Simulation summary

r2SCAN+D3(BJ) run on Te2O2SeS (Pm) finished: volume = 20 Å³ per atom
r²SCAN run on AuLaO2 (R-3m) finished: volume = 19 Å³ per atom
r²SCAN run on HfNbMo3 (R3m) finished: volume = 17 Å³ per atom
r2SCAN+SOC run on RbCa4P2As (P4/mmm) finished: volume = 34 Å³ per atom
MACE-MPA-0 (machine-learned potential) run on copper chromium diselenide (CuCrSe2) (R3m), under 5 GPa finished: volume = 18 Å³ per atom; vs measured: CuCrSe2 (R3m) at ambient pressure: volume = 18.89 Å³/atom (diffraction)
optPBE-vdW run on 8H-ZnS (P63mc), at 12 GPa finished: volume = 18 Å³ per atom; vs measured: ZnS (8-layer polytype, P63mc) at ambient pressure: volume = 19.71 Å³/atom (diffraction)
r²SCAN run on Sc4CuRuAg4 (Cmmm) finished: volume = 18 Å³ per atom
GGA-PBEsol run on FePd4Au (Pmmm) finished: volume = 15 Å³ per atom
r²SCAN run on LiAl3 (Cmmm) finished: volume = 16 Å³ per atom
r²SCAN run on HfIr2Zn (Fm-3m) finished: volume = 15 Å³ per atom
HSE06 run on PbGe8C (R3m) finished: volume = 22 Å³ per atom
GGA-PBEsol run on ε-iron monosilicide (P213) finished: volume = 11 Å³ per atom
PET-OMat-S (machine-learned potential) run on GeSi9 (R3m) finished: volume = 21 Å³ per atom
r2SCAN+SOC run on RuPt (I41/amd) finished: volume = 14 Å³ per atom
PET-MAD-S 1.6 (machine-learned potential) run on TeS (P63/mmc) (remark: doubtful: it relaxed to a cell whose proportions differ from the given one's by over 8%) finished: volume = 24 Å³ per atom
mBEEF run on Pt3Cu2 (R-3m) finished: volume = 13 Å³ per atom